{"formula": "Ti2PtNiSi2(010) slab", "sg": "P21/m, monoclinic", "case": "thickness t = 5.6 Å", "xc": "GGA-PBEsol", "N(E) within ~0.2 eV of EF [states/eV per atom]": 1.001}
{"formula": "ordered Zr0.5Ti0.5Ge(11-20) slab", "sg": "P-6m2, hexagonal", "case": "thickness t = 7.9 Å", "xc": "LDA", "E_vac − EF [eV]": 4.3}
{"formula": "rhombohedral BiI3", "sg": "R-3", "xc": "PBE+D3(BJ)", "computed band-gap energy [eV]": 2.4, "experimental value": "band gap = 1.78 eV (rhombohedral, indirect)"}
{"formula": "LiSrB3S6", "sg": "Cc, monoclinic", "xc": "GGA-PBE", "remark": "doubtful", "reciprocal of the direction-averaged inverse hole effective mass [m_e]": 1.620}
{"formula": "ScNbO4", "sg": "Pc, monoclinic", "xc": "GGA-PBEsol", "volumetric mass density [g cm⁻³]": 5.189, "mean distance to the closest neighbouring atom [angstrom]": 1.977, "lattice parameter along the a axis [angstrom]": 4.997, "lattice parameter b [angstrom]": 5.072, "lattice constant c [angstrom]": 5.164, "conventional unit cell angle β [°]": 99.22}
{"formula": "TiSnSe4", "sg": "P2/m, monoclinic", "xc": "PBE+D3(BJ)", "average layer-to-layer distance [angstrom]": 5.822}
{"formula": "GeBiSb3Te7", "sg": "P3m1, trigonal", "case": "neutral Sb self-interstitial, 36-site supercell", "xc": "rev-vdW-DF2", "remark": "doubtful", "net spin magnetic moment per cell [μ_B]": 0.008, "largest on-site spin moment [μ_B]": 0.000}
{"formula": "WSiC2", "sg": "P63mc, hexagonal", "case": "neutral antisite W on the Si sublattice, supercell size: 32 atoms, reference: pure elements", "xc": "SevenNet-l3i5 (machine-learned potential)", "formation energy E_f [eV]": 1.5}
{"formula": "Se", "sg": "P3121, trigonal", "case": "substitutional S impurity, substituted fraction x = 1/27", "xc": "GGA-PBEsol", "remark": "doubtful", "substitution energy E_sub [eV]": 0.1}
{"formula": "Na2AgSb", "sg": "Cmcm, orthorhombic", "xc": "GGA-PBE", "lattice parameter along the a axis [angstrom]": 9.336, "lattice parameter b [angstrom]": 7.891, "lattice constant c [angstrom]": 5.843, "experimental value": "a = 9.29 Å (on the paper's own axes)"}
{"formula": "BaBiO2Cl", "sg": "Cmcm", "case": "(100) surface, 5.8 Å film", "xc": "r²SCAN+D3(BJ)", "γ_surf [J m-2]": 0.9}
{"formula": "silver subfluoride (Ag2F)", "sg": "P-3m1", "case": "(11-20) surface, 4.4 Å film", "xc": "GGA-PBE", "remark": "doubtful: it includes the strain energy of another functional's geometry", "γ_surf [J m-2]": 0.7}